Computed values

lead dichloride (PbCl2) [#225], (110) surface, 12.2 Å film
functional: PBEsol
ionization energy: 6.52 eV

cubic strontium difluoride (111) surface, 9.9 Å film
functional: HSE06@PBE
ionization energy: 9.49 eV
lab value: SrF2 (Fm-3m): ionisation energy = 10.96 eV (printed as work function, counted from valence band top)

InGaSb2 [P3m1], (11-20) surface, 8.9 Å film
functional: AM05
ionization energy: 4.62 eV

ordered Ge0.25Si0.75 (11-20) surface [#160], 5.8 Å film, hydrogen-capped
functional: HSE06@PBE
ionization energy: 5.16 eV

ordered Cd0.5Zn0.5Se (010) surface [#26], 14.4 Å film
functional: LDA
ionization energy: 5.61 eV

gamma-CuBr [F-43m], (110) surface, 10.1 Å film
functional: r2SCAN
ionization energy: 5.20 eV

orthorhombic germanium monoselenide, two-dimensional structure, 3 layers
functional: PBE
ionization energy: 4.50 eV
lab value: GeSe (orthorhombic (GeS-type, Pnma)): ionisation energy = 5.47 eV (photoemission)

yttrium sesquiselenide (Y2Se3) [#166], two-dimensional structure, 1 layer
functional: PBE+D3(BJ)
ionization energy: 6.67 eV

SnHfO4 (100) surface [#65], 13.6 Å film
functional: LDA
ionization energy: 7.84 eV

B1 silver(I) chloride (001) surface, 16.3 Å film
functional: PBEsol
ionization energy: 5.36 eV
lab value: AgCl (Fm-3m): ionisation energy = 6 eV (photoemission threshold)

rock-salt PbTe [Fm-3m], (001) surface, 16.4 Å film
functional: r²SCAN+rVV10
ionization energy: 4.82 eV
lab value: PbTe (Fm-3m): ionisation energy = 5 eV (sum of gap and electron affinity)

WSSe [#164], two-dimensional structure, 3 layers
functional: HSE06@PBE
remark: doubtful
ionization energy: 5.38 eV

ordered Sb2S1.5Se1.5 [#6], two-dimensional structure, 2 layers
functional: HSE06+D3(BJ)
ionization energy: 5.48 eV

InGaS2 [P63mc], sheet, 3 layers
functional: LDA
remark: doubtful
ionization energy: 6.39 eV

orthorhombic tridymite (silicon dioxide) [#20], (110) surface, 4.4 Å film
functional: LDA
ionization energy: 8.37 eV
lab value: SiO2 (amorphous): ionisation energy = 9.4 eV

BiSbTe3 [#160], two-dimensional structure, 2 layers
functional: r2SCAN
remark: doubtful
ionization energy: 4.86 eV